ScAuSi (P-6m2): theory against experiment

Volume
- calculated, LDA: 16.93 Å³/atom
- calculated, r2SCAN+rVV10: 17.49 Å³/atom
- calculated, PET-OMat-S (machine-learned potential): 17.92 Å³/atom
- calculated, AM05: 17.17 Å³/atom
- calculated, PET-OMAD-S (machine-learned potential): 17.22 Å³/atom
- calculated, PET-MAD-S 1.6 (machine-learned potential): 17.72 Å³/atom
- calculated, r2SCAN: 17.67 Å³/atom
- calculated, PBE: 17.91 Å³/atom
- calculated, PBEsol: 17.25 Å³/atom
- experiment: 17.42 Å³/atom (diffraction)

Lattice constant c
- calculated, PBE: 6.855 Å
- calculated, r2SCAN: 6.88 Å
- experiment: 6.803 Å (diffraction)

Lattice constant a
- calculated, PBE: 4.255 Å
- calculated, r2SCAN: 4.223 Å
- experiment: 4.212 Å (single crystal, single-crystal diffractometry)